formula, space group, case, method, remark, result, lab value
TiIrO4, Cmmm, "(010) surface, 6.5 Å film", revPBE, doubtful: it includes the strain energy of another functional's geometry, surface energy 0.60 J/m², -
HfO9SnSr3Ti, Amm2, -, DFT (PBE), -, reciprocal of the direction-averaged inverse hole effective mass 1.318 mₑ, -
Ge3Si2Sn(11-20) surface, P3m1, "8.1 Å film, hydrogen-capped", DFT (r2SCAN), -, calculated minimum direct band gap 1.409 eV, -
SrCaBr4, R-3m, "(11-20) surface, 10.4 Å film", DFT (LDA), -, E_vac − E_CBM 1.76 eV, -
CdLiPt3Zn3, P-4m2, "point defect v_Zn^{0} (next to 4 Cd, 4 Pt and 4 Zn), 32-atom cell", WC, -, density of states N(E) averaged over approximately E_F ± 0.4 eV 0.333 states/eV per atom, -
GeS2Se4Sn2, -, 2D sheet, hybrid DFT (HSE06), doubtful, ionisation energy 6.23 eV, -
BeSe5Zn4, I-4m2, -, DFT (PBE), -, formation enthalpy -0.70 eV per atom, -
1T-NiTe2(10-10) surface, P-3m1, 13.3 Å film, DFT (PBE), -, vacuum work function 4.72 eV, "NiTe2 (P-3m1): work function = 4.5 eV (single crystal, (0001) face, 300 K, low-energy cutoff in two-photon photoemission)"
C, -, "point defect B_C in a sheet, 1.85% B", DFT (LDA), -, calculated gap between the highest occupied and lowest unoccupied levels 0.000 eV, -
ordered GaTe0.5Se0.5, P3m1, "2D sheet, 2 layers", PBE+D3(BJ), -, cleavage energy 0.34 J/m², -
HfSiTa, Amm2, -, SCAN, "doubtful: the average over energy may be far from the value at the Fermi level itself, and can even change the other way", density of states N(E) averaged over approximately E_F ± 0.4 eV 0.637 states/eV per atom, -
TeZn(110) surface, -, 8.6 Å film, DFT (PBEsol), -, average nearest-neighbor distance ⟨d_NN⟩ 2.583 Å; slab thickness between the outermost nuclei 6.867 Å; closest atom–atom distance 2.575 Å, -
rock-salt HfC, Fm-3m, "(110) surface, 8.2 Å film", PET-OMat-S (machine-learned potential), -, surface energy 3.38 J/m², "HfC (phase not stated): mean surface energy = 2.13 J/m² (1723 K, multiphase equilibrium)"
AsGaInN(11-20) surface, P3m1, 3.7 Å film, DFT (PBE), -, calculated minimum direct band gap 1.310 eV, -
HfSi(11-20) surface, P63/mmc, 13.1 Å film, DFT (PBE), -, average nearest-neighbor distance ⟨d_NN⟩ 2.669 Å; slab thickness between the outermost nuclei 11.26 Å; closest atom–atom distance 2.614 Å, -
skippenite (Bi2Se2Te), R-3m, "sheet, 2 layers", r²SCAN+D3(BJ), -, average nearest-neighbor distance ⟨d_NN⟩ 2.939 Å; out-of-plane distance between the outermost atoms 17.22 Å; average spacing between neighboring layers 9.965 Å, -
Na2O3Ta, C2/m, -, DFT (r2SCAN), -, cell length a 5.502 Å; cell length b 9.122 Å; c-axis lattice parameter 5.801 Å, -
BrFPb, P4/nmm, "2D sheet, 2 layers", HSE06@PBE, -, ionisation energy 7.76 eV, -
As3Cd4Rb(11-20) surface, R-3m, 8.9 Å film, DFT (PBEsol), doubtful: the gap is so narrow that the bands may be crossed or inverted, calculated minimum direct band gap 0.138 eV, -
trigonal LiNbO3, -, -, DFT (PBE), -, formation enthalpy -2.57 eV per atom, "formation enthalpy = -1342 kJ/mol (rhombohedral, powder, 298 K, oxide melt solution calorimetry with thermochemical cycle)"
NbO10Ta2V, Pm, "point defect N_O (site 2 of 10), 10% N", PBEsol0, -, cell spin magnetic moment 1 μ_B; largest on-site spin moment 0.545 μ_B, -
Sc2Ni2Sn, P4/mbm, "(100) surface, 7.0 Å film", PET-OMat-S (machine-learned potential), -, surface energy 1.33 J/m², -
Hf2N3Zr2(11-20) surface, R3m, 8.1 Å film, DFT (PBE), -, vacuum work function 3.34 eV, -
Al3As3In3P2Sb, P31m, "point defect Sn_Al, 1 in 9", r²SCAN+SOC, doubtful: it includes the strain energy of another functional's geometry, substitution energy E_sub 1.67 eV, -
Cd2HgZn2S5, R3m, -, HSE03, -, calculated maximum bandgap in the neighbourhood of the Fermi energy 1.454 eV; calculated gap between the highest occupied and lowest unoccupied levels 1.454 eV, -
zinc-blende AlN(110) surface, -, 10.8 Å film, HSE06@PBE, -, calculated band-gap energy 3.87 eV, "bulk AlN (zinc blende, F-43m): band gap = 5.34 eV (indirect)"
C5TaZr4(110) surface, I4/mmm, 4.6 Å film, DFT (PBEsol), -, density of states N(E) averaged over approximately E_F ± 0.2 eV 0.265 states/eV per atom, -
Al4C3, C2/m, "Pb substituting for Al (site 1 of 2), under +1.2% of biaxial strain in the (11-20) plane, 1 in 16", PBE+D3, doubtful: it includes the strain energy of another functional's geometry, substitution energy E_sub 5.47 eV, -
α-cristobalite O2Si, -, "point defect Sb_Si, 1 in 8", MACE-MPA-0 (machine-learned potential), -, substitution energy E_sub 5.86 eV, -
K2O7Zn6(100) surface, P42/mnm, 10.8 Å film, DFT (r2SCAN), -, ionisation energy 5.18 eV, -
Te2W, -, "point defect Te_W^{0} in a sheet, 36-atom cell, W-rich", SevenNet-l3i5 (machine-learned potential), -, energy of formation 1.34 eV, -
CaMgS2(10-10) surface, R-3m, 4.5 Å film, PBE+D3, doubtful: it includes the strain energy of another functional's geometry, surface energy 0.93 J/m², -